First-principles data

ZrAu [Pm-3m] / r2SCAN / near-Fermi-level density of states (DOS, window half-width ≈ 0.2 eV) 1.363 states/eV per atom / average v_F 3.551 10⁵ m/s
BC2N [P222_1] / MACE-MPA-0 (machine-learned potential) / atomic volume 6.0 A^3/atom
GdScO3 (gadolinium scandium oxide) [P3m1] / PBE / ρ 6.394 g/cm^3 / mean NN distance 2.179 angstrom / a 3.585 angstrom / cell length c 5.836 angstrom / ⟨d⟩ from the Gd site to its 6 NNs 2.342 angstrom [experiment: GdScO3 (perovskite, Pnma): density = 6.638 g/cm³ (from unit-cell volume)]
Li2HCl [R-3m] / r2SCAN (remark: without LO-TO splitting) / highest-frequency Γ mode without LO–TO splitting 766 cm^-1
SnPtSe2S2, freestanding sheet, both in-plane lattice constants changed by +4.5% / GLLB-SC / calculated band gap E_g 1.71 eV
Sb2Se3 (antimony(III) selenide), freestanding sheet, cell parameters taken from Sb2S3 / HSE03 / calculated direct gap E_g,dir 1.389 eV
Ga8P7Sb [Cm], cell parameters taken from In8P7Sb / PBE / mean NN distance 2.569 angstrom / ⟨d⟩ from the Ga site to its 4 NNs 2.618 angstrom
Hf3N2O3 [Cmc2_1] / PBEsol / atomic volume 13.8 A^3/atom
TiSi2O6 [C2], biaxially strained by -1.6% in the (001) plane / AM05+U / atomic volume 15.0 A^3/atom
NiFe [Pmmn] / LAK / calculated band gap E_g 0.00 eV
beta-iron monoboride, +2.4% biaxial strain parallel to (001), zero out-of-plane strain / PBE / mean NN distance 1.981 angstrom / d_min(B–first shell) 1.816 angstrom / longest B–neighbour distance in the first coordination sphere 1.816 angstrom
Mg4CBr4 [I4/mmm], at 3 GPa / r2SCAN / volume strain ε_V -4.649 %
BiSb3Se2Te4 [Cm], +1.6% biaxial strain in the (001) plane / MS2 / calculated direct gap E_g,dir 0.229 eV
GeSi3 [P3m1], +1% biaxial strain in the (10-10) plane / Tersoff (force field) (remark: without LO-TO splitting) / highest-frequency Γ mode without LO–TO splitting 511 cm^-1 [experiment: Si0.75Ge0.25 (diamond-type random alloy, Fd-3m): highest zone-centre phonon = 502 cm⁻¹ (film, 300 K, Raman scattering)]
Ag2PtH4 [I4/mmm] / PBEsol / E_f 0.09 eV atom⁻¹
GaAl2N3 [P3m1] / PBE0@PBE / calculated direct gap E_g,dir 4.943 eV [experiment: GaAl2N3 (alloy, P63mc): band gap = 4.87 eV (film, optical transmittance and reflectance)]
Nb3AsP2 [Cm], biaxially strained by +0.75% in the (001) plane / PBE / near-Fermi-level density of states (DOS, window half-width ≈ 0.4 eV) 0.293 states/eV per atom / E_strained − E_unstrained 1.603 meV/atom / direction-averaged in-plane stress σ_ip (positive for tension) 2.219 GPa
FeO (ferrous oxide) [P4_2/mmc] / PBE (remark: not the ground state) / atomic volume 10.2 A^3/atom [experiment: FeO (R-3m): volume = 10.05 Å³/atom (10 K, diffraction)]
AsVSe4 [P-6m2] / LDA / atomic volume 20.5 A^3/atom
KFeF3 [P4/mmm], +4.5% shear strain between [001] and [110] / PBEsol / mean NN distance 2.207 angstrom / d_min(K–first shell) 2.856 angstrom / longest K–neighbour distance in the first coordination sphere 2.949 angstrom
Al6P5As [P3m1] / GFN1-xTB (tight binding) (remark: without LO-TO splitting) / highest-frequency Γ mode without LO–TO splitting 430 cm^-1
InGaSe2, freestanding sheet, both in-plane lattice constants changed by +2% / MACE-MPA-0 (machine-learned potential) (remark: without LO-TO splitting) / highest-frequency Γ mode without LO–TO splitting 241 cm^-1
GaTe (gallium(II) telluride), freestanding sheet, in-plane uniaxial ε = +4%, ⊥ shortest lattice translation, other dimensions kept constant / PBEsol+D3 / conduction band minimum below the vacuum level 3.65 eV
Pb2ZrTiO6 (lead zirconate titanate 50/50) [P4/mmm] / PBEsol / hole effective mass m_h* harmonically averaged over directions 0.432 m_e